First-principles data

formula & space group & system & functional & remark & highest optical phonon frequency at Γ [cm⁻¹] & observed \\
\hline
TeSe2 & C2 & under uniaxial strain of -2% in the [010] direction & r²SCAN+D3(BJ) & without LO-TO splitting & 200 & - \\
chalcopyrite AgGaSe2 & I-42d & uniaxial ε_[110] = +2.4%, ε⊥ = 0 & DFT (r2SCAN) & without LO-TO splitting & 234 & unstrained AgGaSe2 (I-42d): highest zone-centre phonon 254.8 cm⁻¹ (Raman scattering) \\
NaIn3P2Se2 & P-4m2 & - & DFT (r2SCAN) & without LO-TO splitting & 328 & - \\
AlLa3Y2 & P4/mmm & - & SevenNet-0 (machine-learned potential) & without LO-TO splitting & 192 & - \\
In4As3Bi & P-43m & - & GAM & without LO-TO splitting & 170 & - \\
MgTlBiCl6 & P312 & +2.4% biaxial strain in the (11-20) plane, other dimensions held & DFT (r2SCAN) & without LO-TO splitting & 260 & - \\
Li2CdSiSe3Te & Cm & - & hybrid DFT (HSE06) & without LO-TO splitting & 436 & - \\
NbSe2 & R-3m & - & rVV10 & without LO-TO splitting & 290 & - \\
Ga2AlAs3 & P3m1 & - & MACE-MPA-0 (machine-learned potential) & without LO-TO splitting & 332 & - \\
CaAl2O4 & P21/m & (001)-plane biaxial strain: -1.6% & hybrid DFT (HSE06) & without LO-TO splitting & 800 & - \\
ordered GaAs0.2Sb0.8 & I-4m2 & - & PET-MAD-S 1.6 (machine-learned potential) & without LO-TO splitting & 248 & - \\
AlGeSb & P-3m1 & - & DFT (PBEsol) & without LO-TO splitting & 372 & - \\
CaB2S4 & Cccm & - & DFT (r2SCAN) & without LO-TO splitting & 800 & - \\
Y3Ru2In & P4/mmm & +2% biaxial strain in the (110) plane & DFT (r2SCAN) & without LO-TO splitting & 209 & - \\
Mg2C3 & C2/m & - & DFT (PBEsol) & without LO-TO splitting & 1718 & - \\
hexagonal perovskite Ba5Ta4O15 & - & under uniaxial strain of +1.6% in the [1-100] direction & DFT (r2SCAN) & without LO-TO splitting & 859 & - \\
Ba2Cu3S5 & Cmmm & +1% biaxial strain in the (001) plane & PET-MAD-S 1.6 (machine-learned potential) & without LO-TO splitting & 348 & - \\
RbHgInF6 & P312 & on the lattice of RbHgScF6 & DFT (r2SCAN) & without LO-TO splitting & 476 & - \\
Ag2O3 & Fdd2 & (100)-plane biaxial strain: -1% & hybrid DFT (HSE06) & without LO-TO splitting & 615 & - \\
CdInGaSe2Te2 & C2 & pressure: 2 GPa & DFT (PBEsol) & without LO-TO splitting & 242 & - \\
Cs2AuF & R-3m & - & WC & without LO-TO splitting & 147 & - \\
SnSiC & P-3m1 & on the lattice of GeSiC & hybrid DFT (HSE06) & without LO-TO splitting & 1036 & - \\
MgHfRuRh & F-43m & - & DFT (PBEsol) & without LO-TO splitting & 308 & - \\
PtRh3 & Pm-3m & - & hybrid DFT (HSE06) & without LO-TO splitting & 233 & - \\
Ni3N & P6322 & +1.2% biaxial strain in the (10-10) plane & DFT (PBEsol) & without LO-TO splitting & 636 & - \\
AlSc4Zr & P4/mmm & - & MACE-MPA-0 (machine-learned potential) & without LO-TO splitting & 253 & - \\
PbCd3Se2Te2 & Amm2 & - & DFT (PBEsol) & without LO-TO splitting & 191 & - \\
CdHg3TeSSe2 & Amm2 & - & Stillinger-Weber (force field) & without LO-TO splitting & 324 & - \\
Sc4Co & I4/m & - & hybrid DFT (HSE06) & without LO-TO splitting & 233 & - \\
α-Ta2C & - & (11-20)-plane biaxial strain: +1.6%, cell clamped out of plane & DFT (r2SCAN) & without LO-TO splitting & 641 & - \\
H3BOF4 & P-1 & at 3 GPa & r²SCAN+D3(BJ) & without LO-TO splitting & 3296 & - \\
Ti2RhPtGa2 & P-6m2 & +2.4% biaxial strain in the (0001) plane, other dimensions held & DFT (r2SCAN) & without LO-TO splitting & 289 & - \\